{"compound": "BaPtZn2Ge", "space_group": "I4mm", "method": "r2SCAN", "volume per atom [Å³/atom]": 21.2}
{"compound": "Cu3AuSn2", "space_group": "P-3m1, No. 164", "method": "LDA", "volume per atom [Å³/atom]": 15.9}
{"compound": "Ca2BiCl", "space_group": "R-3m, No. 166", "method": "MS0", "volume per atom [Å³/atom]": 31.5}
{"compound": "alpha-PbO2", "space_group": "Pbcn", "system": "-0.5% uniaxial strain along [100]", "method": "r2SCAN", "volume per atom [Å³/atom]": 13.7, "experiment": "unstrained PbO2 (Pbcn): volume = 13.49 Å³/atom (diffraction)"}
{"compound": "Sr2SH2", "space_group": "I4/mmm, No. 139", "method": "PBEsol", "volume per atom [Å³/atom]": 18.3}
{"compound": "B1 potassium chloride", "method": "LDA", "volume per atom [Å³/atom]": 28.2, "experiment": "volume = 31.15 Å³/atom (diffraction)"}
{"compound": "BaGaSi", "space_group": "P4/nmm, No. 129", "method": "MACE-MPA-0 (machine-learned potential)", "volume per atom [Å³/atom]": 27.5}
{"compound": "NbInSn", "space_group": "Cmcm, No. 63", "method": "HSE06", "volume per atom [Å³/atom]": 20.6}
{"compound": "ordered MgS0.5Te0.5", "space_group": "P3m1, No. 156", "method": "WC", "volume per atom [Å³/atom]": 27.5}
{"compound": "Lu2Ru3Pt", "space_group": "R-3m, No. 166", "method": "r2SCAN", "volume per atom [Å³/atom]": 17.2}
{"compound": "Sr2Sc2O5", "space_group": "C2/m", "system": "at 5 GPa", "method": "SevenNet-0 (machine-learned potential)", "volume per atom [Å³/atom]": 13.8}
{"compound": "Rb2TeSOF4", "space_group": "Cm, No. 8", "method": "SevenNet-l3i5+D3(BJ) (machine-learned potential)", "volume per atom [Å³/atom]": 19.6}
{"compound": "Ag5ScF8", "space_group": "C2/m, No. 12", "method": "PBEsol", "volume per atom [Å³/atom]": 15.4}
{"compound": "IrPt4", "space_group": "I4/m, No. 87", "method": "PBEsol", "volume per atom [Å³/atom]": 14.8}
{"compound": "Ti2NbIr9", "space_group": "P-3m1, No. 164", "method": "PET-OMAD-S (machine-learned potential)", "volume per atom [Å³/atom]": 14.2}
{"compound": "ordered W0.5Mo0.5Ge2", "space_group": "C2/m, No. 12", "method": "HSE06", "volume per atom [Å³/atom]": 14.9}
{"compound": "hexagonal zirconium monoxide", "space_group": "P-62m, No. 189", "method": "SevenNet-0 (machine-learned potential)", "volume per atom [Å³/atom]": 12.7, "experiment": "ZrO (Fm-3m): volume = 12.33 Å³/atom (diffraction)"}
{"compound": "CdTlSbTe", "space_group": "R3m, No. 160", "method": "LDA", "volume per atom [Å³/atom]": 34.8}
{"compound": "Mn2As", "space_group": "P4/nmm", "method": "HSE06", "remark": "doubtful", "volume per atom [Å³/atom]": 17.8, "experiment": "volume = 14.86 Å³/atom (diffraction)"}
{"compound": "Sc6Co2Ni3Pt", "space_group": "I4mm, No. 107", "method": "PET-OMat-S (machine-learned potential)", "volume per atom [Å³/atom]": 16.1}
{"compound": "InAl6P4Sb3", "space_group": "Cm, No. 8", "method": "r2SCAN+rVV10", "volume per atom [Å³/atom]": 24.4}
{"compound": "Cd3HgS3Se", "space_group": "P3m1, No. 156", "method": "PBEsol", "volume per atom [Å³/atom]": 25.7}
{"compound": "Sc2SbBi", "space_group": "P6_3/mmc, No. 194", "system": "at 4 GPa", "method": "PBEsol", "volume per atom [Å³/atom]": 24.2}
{"compound": "WSTe", "space_group": "R3m", "system": "+2% biaxial strain in the (0001) plane", "method": "rev-vdW-DF2", "volume per atom [Å³/atom]": 22.8}